Computed values

formula	symmetry	case	theory	WF [eV]	measured
Rh1 Sc2(001) surface	I4/mmm	-	r2SCAN	3.56	-
PrIr2Zn4	P42/mnm	(111) surface	r2SCAN	3.78	-
N1 Sc3 Tl1(110) surface	Pm-3m	-	r2SCAN+rVV10	2.92	-
Fe1 Ga1 Mn1(103) surface	Pnma	-	r2SCAN	4.36	-
LaRuSi3	I4mm	(100) surface	r2SCAN	3.97	-
Ag2 Cd1 Pm1(331) surface	Fm-3m	-	r2SCAN	3.59	-
In3 Zr1(114) surface	I4/mmm	-	r2SCAN	4.09	-
alpha-yttrium(10-11) surface	-	-	r2SCAN	3.18	Y (P63/mmc): work function = 3.1 eV (photoelectric measurement)
Bi2 Sr1 Zn1(118) surface	I4/mmm	-	r2SCAN+rVV10	3.54	-
Ga1 Nb1 Ti1(11-24) surface	P6_3/mmc	-	r2SCAN	4.11	-
rock-salt neodymium monotelluride(100) surface	-	-	r2SCAN+rVV10	3.11	-
Ga1 O4 Ru1(100) surface	I4_1md	-	r2SCAN	6.76	-
S1 Si1 Y2(100) surface	I4_1/amd	-	r2SCAN	3.71	-
scrutinyite (plumbic oxide)	-	(111) surface plane	r2SCAN+rVV10	6.45	-
Heusler Co2FeSn(100) surface	-	-	r2SCAN	4.34	-
orthorhombic molybdenum nickel boride(112) surface	-	spin polarization neglected	PBEsol	4.97	-
B1 Ti1 W1(151) surface	Cmcm	-	r2SCAN	3.84	-
Os1 Ta2 V3(02-21) surface	R-3m	-	r2SCAN	4.45	-
Au6 In1 Mg3(010) surface	P2_1/m	-	r2SCAN	4.41	-
Cu2 Y2 Zn1(001) surface	Immm	-	r2SCAN	2.52	-
Magnéli phase V5O9(10-1) surface	-	-	r2SCAN+rVV10	4.90	-
La2 Ni3(010) surface	Cmce	spin polarization neglected	r2SCAN	2.58	-
Mo4 V3 W4(20-1) surface	C2/m	-	r2SCAN	3.97	-
TbNiGa4	Cmcm	(100) surface, no spin	r2SCAN	4.21	-
La1 Ni4 Si1(041) surface	Cmmm	spin polarization neglected	r2SCAN	3.60	-
Au2 Bi4 Ra1(110) surface	P4_2/mnm	-	r2SCAN+rVV10	4.15	-
Co2 Ga1 Ge1(210) surface	Fm-3m	-	r2SCAN	4.53	-
BaPd3Ag2	Cmmm	(201) surface	r2SCAN	3.69	-
B3 W4(111) surface	C2/m	-	r2SCAN	5.05	-
ordered Hf0.5Zr0.5Os(100) surface	Fm-3m	-	r2SCAN+rVV10	3.48	-
In1 Se1 Y2(111) surface	Cmcm	-	r2SCAN+rVV10	3.53	-
Cu1 Li2 Mg2(01-15) surface	R-3m	-	r2SCAN	3.73	-